DFT results

We ran r²SCAN on CaLaMgSbO₆ (P2₁) (non-spin-polarized) and found that its calculated band gap is 4.49 eV. We ran r²SCAN on infinite-layer SrFeO₂ (P4/mmm) and found that its calculated band gap is 0.48 eV. When CuCd₂InSe₄ (I-42m) is calculated with HSE, the calculated band gap is 1.04 eV. Experiment gives CuCd2InSe4 (alloy, F-43m) a band gap of 1.05 eV. When RbNaZn₃O₄ (Cm) is calculated with HSE, the calculated band gap is 2.93 eV. We ran r2SCAN+U+rVV10 on Ni₂V₄O₉ (Cc) and found that its calculated band gap is 0.42 eV. When Ba2LuNbO6 (Fm-3m) is calculated with DD-r2SCANH with spin-orbit coupling, the calculated band gap is 5.33 eV. When NaCl-type baria is calculated with HSE, the calculated band gap is 3.27 eV. Experiment gives it a band gap of 3.98 eV (NaCl structure, 2 K, direct, at X). We ran r2SCANh on Rb4As2S5 (Cm) and found that its calculated band gap is 3.01 eV. We ran r²SCAN on Li₅GaF₈ (Cmmm) and found that its calculated band gap is 7.88 eV. When LiAg₂Cl₃ (P-3m1) is calculated with HSE, the calculated band gap is 3.28 eV. When α-bismuth orthoniobate is calculated with r²SCAN, the calculated band gap is 3.47 eV. Experiment gives it a band gap of 3.08 eV (powder, diffuse reflectance). We ran HSE on double perovskite Ba₂ZnMoO₆ and found that its calculated band gap is 3.63 eV. We ran r²SCAN on Th₂C (Fd-3m) (non-spin-polarized) and found that its calculated band gap is 0.00 eV. We ran HSE on Fe2AuGaTe4 (I-42m) and found that its calculated band gap is 1.54 eV. When BaRh₂Ge₄S₆ (Pbca) is calculated with HSE, the calculated band gap is 2.09 eV. We ran HSE on ordered Ga₀.₁₂₅Al₀.₈₇₅N (Cm) and found that its calculated band gap is 5.23 eV. When Cd2Sn2Sb3P (C2) is calculated with r2SCAN+rVV10, the calculated band gap is 0.08 eV. We ran r²SCAN on Cu4GaSn (P-6m2) and found that its calculated band gap is 0.00 eV. We ran r2SCAN+U+rVV10 on ScV₂O₆ (Cm) and found that its calculated band gap is 0.67 eV. When ZnBeGe2N4 (I-4) is calculated with r²SCAN, the calculated band gap is 2.91 eV. When Mg2Sc3CrS8 (R-3m) is calculated with HSE, the calculated band gap is 2.60 eV. When Mn₅SiB₂ (I4/mcm) is calculated with r²SCAN, the calculated band gap is 0.00 eV. When it is measured, the band gap is 0 eV (metallic, no gap). We ran rev-vdW-DF2 on B1 scandium monoantimonide and found that its calculated band gap is 0.00 eV. We ran rev-vdW-DF2 on GaAsS₃ (Cmc2₁) and found that its calculated band gap is 1.42 eV. When NaCu₂NbS₄ (Ama2) is calculated with r2SCANh, the calculated band gap is 2.61 eV. We ran HSE on BaMg₃Si₄O₁₂ (C2) and found that its calculated band gap is 6.33 eV. When HfTi₂N₄ (Cmcm) is calculated with HSE, the calculated band gap is 0.00 eV. When Ca₂H₃I (P-3m1) is calculated with HSE, the calculated band gap is 2.37 eV. We ran HSE on YN (P63/mmc) and found that its calculated band gap is 1.68 eV. In experiments on YN (Fm-3m), the band gap is 1.5 eV. When ZrTi3C2 (P-3m1) is calculated with revTPSS, the calculated band gap is 0.00 eV. We ran revTPSS on L10 MnGa and found that its calculated band gap is 0.00 eV. We ran GW (G0W0 from r2SCAN) on Rb2S3 (Cmc21) and found that its calculated band gap is 3.38 eV.